When trigonal C2 Hf1 Si2 V3 (space group P3m1, trigonal) is calculated with DFT (LDA), the density of states within about 0.2 eV of the Fermi energy is 0.542 states/eV per atom.
When cubic Al1 Fe1 O2 Sr6 (space group Fm-3m, cubic) (-1.5% uniaxial strain along [111]) is calculated with DFT (r2SCAN), the density of states within about 0.2 eV of the Fermi energy is 0.499 states/eV per atom, the spin polarisation near the Fermi level is -53.14 % and the largest on-site spin moment is 2.782 μ_B.
We ran DFT (r2SCAN) on monoclinic Sc2 Sr1 Te4 (space group P2/m, monoclinic) and found that its conduction-band effective mass is 0.46 m_0.
We ran hybrid DFT (HSE06) on tetragonal I5 P1 Rb2 (space group I4mm, tetragonal) and found that its calculated VBM–CBM gap is 2.53 eV.
When trigonal Li1 Rh1 Se2 (space group P-3m1, trigonal) is calculated with hybrid DFT (HSE06) (remark: doubtful: it includes the strain energy of another functional's geometry), the E_f is -0.96 eV atom⁻¹.
When tetragonal SrC2 is calculated with PBEsol+D3(BJ), the V/N is 18.2 Å³/atom. In the lab, SrC2 (I4/mmm) shows a volume of 19.09 Å³/atom (diffraction).
We ran hybrid DFT (HSE06) on monoclinic Cs2 F2 H4 K1 Na3 (space group C2, monoclinic) and found that its calculated VBM–CBM gap is 3.94 eV.
We ran HISS on tetragonal Al1 Hg2 In3 Y6 (space group I4mm, tetragonal) and found that its density of states within about 0.4 eV of the Fermi energy is 0.459 states/eV per atom.
We ran hybrid DFT (HSE06) on YTaO4 (space group Cmc21) and found that its calculated minimum direct energy gap is 5.489 eV, its hole conductivity effective mass (directional harmonic mean) is 2.061 m_0, its polycrystalline shear modulus in the Voigt-Reuss-Hill approximation is 75.66 GPa, its Hill Young's modulus EH is 186.4 GPa, its Poisson's ratio (Voigt–Reuss–Hill average) is 0.232 and its longitudinal sound speed in the polycrystalline material is 5.558 km s⁻¹. As measured, YTaO4 (C2/c) has a band gap of 5.0 eV (transmittance). As measured, YTaO4 (P2/c) has a Young's modulus of 182 GPa (film, nanoindentation).
We ran MACE-MPA-0+D3(BJ) (machine-learned potential) on monoclinic Ga4 S3 Se1 (space group Cm, monoclinic) and found that its V/N is 22.9 Å³/atom.
We ran DFT (PBEsol) on orthorhombic In1 Mo1 O4 (space group Cmmm, orthorhombic) and found that its bulk elastic modulus is 198 GPa.
We ran r2SCAN+rVV10 on monoclinic S5 Se1 W2 Zr1 (space group Cm, monoclinic) and found that its cell parameter a is 13.52 Å, its b-axis length is 3.338 Å, its c is 8.612 Å, its volumetric mass density is 6.356 g/cm³, its avg. NN distance rNN is 2.456 Å and its lattice angle β of the conventional cell is 110.2 degrees.
When YTiO (space group P4/nmm) is calculated with PBEsol+SOC, the calculated VBM–CBM gap is 0.00 eV.
We ran hybrid DFT (HSE06) on cubic K2 O6 Sn1 Ta1 (space group Fm-3m, cubic) (remark: without LO-TO splitting) and found that its highest-frequency Γ mode without LO–TO splitting is 863 1/cm.
When rhombohedral Ge1 Pb3 S4 (space group R-3m, rhombohedral) is calculated with DFT (PBEsol), the E_f is -0.47 eV atom⁻¹.
When hexagonal Au1 Pt3 (space group P-6m2, hexagonal) is calculated with PET-OMat-S (machine-learned potential), the E_f is 0.04 eV atom⁻¹.